First-principles data

Crystal & Space group & Case & Method & Remark & Result & expt. \\
\hline
Ni3AgBi & P-6m2, #187 & - & r2SCAN+rVV10 & - & calculated band gap 0.0 eV & - \\
ScGe2SbTe5 & P3m1, #156 & +0.75% (0001) biaxial strain & PBE & - & calculated smallest direct gap 0.420 eV & - \\
InGaPAs & P-4m2, #115 & -0.75% (001) biaxial strain & PET-MAD-S 1.6 (machine-learned potential) & - & lowest optical phonon at the zone centre (negative if imaginary) 50.61 cm⁻¹ & - \\
CdHgS2 & P3m1, #156 & - & PET-OMat-S (machine-learned potential) & - & volume 27 Å³ per atom & - \\
W3MoO12 & P4/mmm, #123 & - & PBEsol & doubtful: it includes the strain energy of another functional's geometry & formation energy -2.1 eV per atom & - \\
rock salt TiN & Fm-3m, #225 & -0.75% (001) biaxial strain & PBE & - & density of states within about 0.2 eV of the Fermi level 0.422 states/eV per atom; mean Fermi velocity 7.032 10⁵ m/s; energy relative to the unstrained cell 2.274 meV/atom; mean in-plane stress, positive in tension -5.003 GPa & - \\
BeCd4Zn3S8 & Pm, #6 & - & PBE+D3 & - & calculated smallest direct gap 1.740 eV & - \\
TaAs & F-43m, #216 & - & PBE & - & density 8.682 g/cm³; mean distance to the nearest neighbour 2.514 Å; lattice constant a 5.806 Å; shortest distance from Ta to another atom 2.514 Å & - \\
PbBr2 & P4_2/mnm, #136 & +1% (001) biaxial strain & PBEsol & - & lattice constant a 7.120 Å; lattice constant c 4.458 Å; density 5.393 g/cm³; mean distance to the nearest neighbour 3.008 Å; shortest distance from Br to its first shell of neighbours 3.008 Å; longest distance from Br to its first shell of neighbours 3.015 Å & unstrained PbBr2 (orthorhombic, Pnma): density = 6.63 g/cm³ \\
Zr2InC MAX phase & - & under uniaxial strain of -2% in the [0001] direction & WC & - & density of states within about 0.2 eV of the Fermi level 0.302 states/eV per atom & - \\
PbSn & P3m1, #156 & - & r2SCAN+rVV10 & - & calculated band gap 0.0 eV & - \\
PbCaSn2O6 & P4/mmm, #123 & - & LDA & - & formation energy -1.9 eV per atom & - \\
Ag2Cu3InSn2 & Pm, #6 & - & PBEsol & doubtful: it includes the strain energy of another functional's geometry & formation energy 0.1 eV per atom & - \\
CuCl & - & sheet & PBEsol+D3 & - & electron affinity 3.8 eV & - \\
HfZrO4 & P-4m2, #115 & +1.2% (001) biaxial strain & PBE & - & strain normal to the (001) plane -0.460 % & - \\
K6ZnS4 & P6_3mc, #186 & under uniaxial strain of -0.75% in the [11-20] direction & PBEsol & - & energy relative to the unstrained cell 0.190 meV/atom; uniaxial stress, positive in tension -0.258 GPa & - \\
InGaAlAs3 & P3m1, #156 & - & PBE & - & lattice constant a 4.161 Å; lattice constant c 10.23 Å; density 4.721 g/cm³; mean distance to the nearest neighbour 2.514 Å & - \\
Ba2Ni5Ge4 & C2/m, #12 & - & PBE & - & largest spin moment on one atom 0.000 μB & - \\
ilmenite-type MnGeO3 & - & - & r²SCAN & - & largest spin moment on one atom 4.507 μB & ordered moment = 4.6 μB (for Mn, 4.2 K, time-of-flight neutron powder diffraction) \\
VO2 & Pmc21 & +4.5% biaxial strain in the (001) plane, other dimensions held & LDA & not the ground state & net magnetic moment 0.0 μB per atom & - \\
LaGaO3 & I4/mcm, #140 & - & PBEsol & - & calculated band gap 3.4 eV & LaGaO3 (Pnma): band gap = 4.4 eV \\
HfZrNb2O8 & Pmm2, #25 & - & PBE & doubtful: the average over energy may be far from the value at the Fermi level itself, and can even change the other way & density of states within about 0.4 eV of the Fermi level 0.486 states/eV per atom & - \\
HgCd7S6Te2 & P3m1, #156 & -1% (0001) biaxial strain & PBE+D3(BJ) & - & energy relative to the unstrained cell 1.494 meV/atom; mean in-plane stress, positive in tension -0.899 GPa & - \\
Heusler TiCo2Mn & Fm-3m, #225 & +2.4% [110]/[001] shear strain & PBE & - & net magnetic moment 1.2 μB per atom & - \\